First-principles data

formula, symmetry, case, theory, cell volume per atom [Å³ per atom], experimental value
cubic ordered Ga0.75Al0.25N, P-43m, -1% biaxial strain in the (001) plane, PET-OMat-S (machine-learned potential), 11.3, -
Mn3FeP4, Pm, -0.75% biaxial strain in the (010) plane, PBE, 11.7, -
hexagonal Si4TaV, P6222, -, PET-OMat-S (machine-learned potential), 13.8, -
4H-SiC, P63mc, -2.4% biaxial strain in the (0001) plane, r2SCAN, 9.9, unstrained SiC (R3m): volume = 10.35 Å³/atom (diffraction)
cubic double perovskite Ba2CaMoO6, -, -1.5% biaxial strain in the (001) plane, PET-OMat-S (machine-learned potential), 14.9, unstrained Ba2CaMoO6 (Fm-3m): volume = 14.71 Å³/atom (diffraction)
monoclinic AsGa6P4Sb, Pm, -, PBEsol, 21.8, -
tetragonal HfO6Sr2Zr, P4/mmm, at 4 GPa, PET-MAD-S 1.6 (machine-learned potential), 13.8, -
monoclinic CrHf2N3, C2/m, C2/m order, MACE-MPA-0 (machine-learned potential), 10.7, -
MnTiO3, R3c, -, rigid-ion Morse (force field), 10.8, MnTiO3 (R-3): volume = 10.89 Å³/atom (diffraction)
trigonal CoNiTe2, P-3m1, at 10 GPa, PBE, 16.7, -
trigonal ordered GaTe0.25Se0.75, P3m1, -2.25% uniaxial strain along [1-100], PBE+D3(BJ), 25.6, -
A15 IrNb3, -, -, PBE, 17.2, volume = 16.89 Å³/atom (diffraction)